A 2D sheet of HfS2Se2Zr was studied in HSEsol, where its valence band maximum below the vacuum level equals 6.37 eV.

Within GGA-PBEsol, Mg2S3SeZn2 (P3m1, No. 156) (biaxially strained by -1.6% in the (0001) plane) is found to have a theoretical bandgap energy of 1.79 eV.

w-BN (P63mc) (-0.8% biaxial strain in the (10-10) plane) was studied in revPBE, where its strain energy equals 2.517 meV per atom and its mean in-plane stress σ_∥ (positive = tensile) equals -8.482 GPa.

Within GGA-PBEsol, ordered MgS0.5Se0.5 (P3m1, No. 156) is found to have an atomic volume of 24.3 Å^3/atom.

Ag2NbO6Ta (R-3, No. 148) (under uniaxial strain of +2% in the [0001] direction) was studied in optB88-vdW, where its theoretical bandgap energy equals 1.34 eV.

Within r²SCAN, orthorhombic cobalt diselenide is found to have a density of electronic states g(E) within roughly 0.2 eV on either side of the Fermi level of 0.283 states/eV per atom, a spin polarization P close to the Fermi level of 99.46 % and a highest spin magnetic moment among all atomic sites of 1.086 μ_B.

Hf2Pt3S2Se8 (P-3m1, No. 164) was studied in PBE+D3(BJ), where its density of electronic states g(E) within roughly 0.4 eV on either side of the Fermi level equals 0.158 states/eV per atom.

ilmenite-type magnesium metastannate (R-3, No. 148) was studied in PET-OMat-S+D3(BJ) (machine-learned potential), where its atomic volume equals 11.5 Å^3/atom.

Ag3LiO2 (Pn-3m, No. 224) was studied in PBEsol+D3(BJ), where its density of electronic states g(E) within roughly 0.4 eV on either side of the Fermi level equals 0.542 states/eV per atom.

Within GGA-PBEsol, Al5As4InP2 (Pmm2, No. 25) (biaxially strained by -2.4% in the (010) plane) is found to have a cell parameter a of 3.915 Å, a cell length b of 4.090 Å, a unit-cell edge length c of 16.62 Å, a density ρ of 3.815 g cm⁻³, a mean NN distance of 2.407 Å and a d_min(In–first shell) of 2.511 Å.

HfS4Sn (P3m1, No. 156) (biaxially strained by +2% in the (0001) plane) was studied in PBE+D3(BJ), where its cell parameter a equals 3.708 Å, its unit-cell edge length c equals 11.53 Å, its density ρ equals 5.147 g cm⁻³, its mean NN distance equals 2.577 Å, its d_min(Hf–first shell) equals 2.563 Å and its longest Hf bond length in the first coordination shell equals 2.563 Å.

Within r2SCAN+D3(BJ), AsCaIZn (P3m1, No. 156) (remark: doubtful: it includes the strain energy of another functional's geometry) is found to have a ΔE_f of -0.88 eV atom⁻¹.

Within PBE0, ordered Hf0.25Ti0.75O2 (C222, No. 21) (biaxially strained by +4.5% in the (010) plane) is found to have a theoretical bandgap energy of 4.14 eV.

Within PET-OMat-S+D3(BJ) (machine-learned potential), ordered GaSe0.5S0.5 (R3m, No. 160) is found to have an atomic volume of 23.0 Å^3/atom.

AlAs6Ga3In2 (P1, No. 1) (biaxially strained by +1.2% in the (001) plane) was studied in GGA-PBEsol (remark: doubtful: it relaxed to a cell whose proportions differ from the given one's by over 8%), where its atomic volume equals 24.9 Å^3/atom.

Al4MgO8Zn (F-43m, No. 216) was studied in GGA-PBE, where its cell parameter a equals 8.172 Å, its density ρ equals 3.963 g cm⁻³, its mean NN distance equals 1.939 Å, its d_min(Mg–first shell) equals 1.962 Å and its longest Mg bond length in the first coordination shell equals 1.962 Å.

Within HSE06@PBE, ordered Sn0.5Si0.5C (P6_3mc, No. 186) (under uniaxial strain of -1.5% in the [11-20] direction) is found to have a theoretical minimum direct band gap of 3.298 eV.

AuP2Tl (R3m, No. 160) was studied in BLYP, where its theoretical bandgap energy equals 0.00 eV.

Within DFT-LDA, ordered Sn0.5Ge0.5Se (Pmn2_1, No. 31) (biaxially strained by -0.75% in the (010) plane) (remark: doubtful: the gap is so narrow that the bands may be crossed or inverted) is found to have a theoretical bandgap energy of 0.03 eV.

Within PBE+D3(BJ), I4SSb4Se3 (Pm, No. 6) (under uniaxial strain of +1% in the [100] direction) is found to have an atomic volume of 30.4 Å^3/atom.

INbP (P-6m2, No. 187) was studied in PBE+D3(BJ), where its atomic volume equals 22.5 Å^3/atom.

NbAl5 (P6322) was studied in WC, where its atomic volume equals 16.1 Å^3/atom.

Within SevenNet-l3i5 (machine-learned potential), BaHf2O6Sr (Fm-3m, No. 225) is found to have a G_H of 97.89 GPa, a Hill Young's modulus E_H of 244.2 GPa, an elastic stiffness constant C11 of 322.5 GPa, an elastic stiffness constant C12 of 80.02 GPa, an elastic stiffness constant C44 of 84.81 GPa and a Poisson's ratio (Hill) of 0.247.

PtSnTe4 (C2/m, No. 12) was studied in PBE+D3(BJ), where its lowest zone-center optical phonon frequency (negative if imaginary) equals 52.75 1/cm.

CoRu3Si10Ti (R3m, No. 160) was studied in PET-OMat-S (machine-learned potential), where its G_H equals 47.70 GPa, its Hill Young's modulus E_H equals 129.2 GPa, its elastic stiffness constant C11 equals 185.6 GPa, its elastic stiffness constant C12 equals 134.3 GPa, its elastic stiffness constant C13 equals 105.5 GPa and its elastic stiffness constant C33 equals 278.6 GPa.

ScGa2AlO6 (Cm) (+1.5% biaxial strain in the (100) plane, other dimensions held) was studied in GGA-PBE, where its strain energy equals 2.703 meV per atom and its mean in-plane stress σ_∥ (positive = tensile) equals 2.032 GPa.

Within HSE03, HgS3Sn (R-3, No. 148) is found to have a theoretical bandgap energy of 1.19 eV.

Within GGA-PBEsol, CoGePt5Si2 (Pm, No. 6) (biaxially strained by +1% in the (001) plane) is found to have an atomic volume of 14.2 Å^3/atom.

Within DFT-LDA, CCr2N (R-3m, No. 166) (ferromagnetic configuration) is found to have a ΔE_f of -0.36 eV atom⁻¹.

Within vdW-DF, Mg6CdZnO8 (C2/m) (+2.25% uniaxial strain along [100], other dimensions held) is found to have an orientationally averaged effective hole mass (harmonic average) of 1.107 m_0, a strain energy of 4.769 meV per atom and a uniaxial stress (tension positive) of 6.208 GPa.

Within DFT-LDA, tellurium-I is found to have an atomic volume of 31.1 Å^3/atom. In the lab, it shows a volume of 33.77 Å³/atom (diffraction).

Within MACE-MPA-0 (machine-learned potential), ordered In1.5Al0.5O3 (Cm, No. 8) is found to have a lowest zone-center optical phonon frequency (negative if imaginary) of -89.38 1/cm.